According to r2SCAN, triclinic Ga2GeO5 in P-1 has an average volume per atom of 11 Å³/atom. At the r2SCAN+rVV10 level, cubic magnesium silicide shows an average volume per atom of 21 Å³/atom. Experimentally, Mg2Si (Fm-3m) has a volume of 21.22 Å³/atom (diffraction). According to r2SCAN, orthorhombic BeRh2O4 in Pnma has an average volume per atom of 10 Å³/atom. According to r2SCAN, monoclinic TlWO2F3 in P2_1 has an average volume per atom of 17 Å³/atom. At the LDA level, BaMg2PdPt in I4mm shows an average volume per atom of 22 Å³/atom. At the r2SCAN level, orthorhombic La3O3(BO3) in Pmn2_1 shows an average volume per atom of 18 Å³/atom. According to PBEsol, cubic Pd4CuAl3 in Im-3m has an average volume per atom of 14 Å³/atom. At the PBEsol level, Li9Nb3Cd2 in P4/mmm shows an average volume per atom of 18 Å³/atom. At the r2SCAN+rVV10 level, orthorhombic K2CuNbS4 in Fddd shows an average volume per atom of 26 Å³/atom. When it is measured, the volume is 26.50 Å³/atom (diffraction). At the r2SCAN+D4 level, kermesite (antimony oxysulfide) shows an average volume per atom of 22 Å³/atom. As measured, it has a volume of 21.36 Å³/atom (diffraction). At the PBE level, BaLaIn2 in Cmmm shows an average volume per atom of 35 Å³/atom. At the r2SCAN level, cubic LiPd2Sb in Fm-3m shows an average volume per atom of 16 Å³/atom. According to PBE, CsCl-type CaPd in Pm-3m has an average volume per atom of 22 Å³/atom. At the r2SCAN+rVV10 level, tetragonal CsHgScI6 in I-4 shows an average volume per atom of 43 Å³/atom. At the r2SCAN level, defect chalcopyrite zinc aluminum selenide shows an average volume per atom of 24 Å³/atom. Measurements on it find a volume of 23.58 Å³/atom (diffraction). At the r2SCAN+D4 level, tetragonal LiOH (lithium hydroxide) in P4/nmm shows an average volume per atom of 9 Å³/atom. Measurements on it find a volume of 9.08 Å³/atom (diffraction).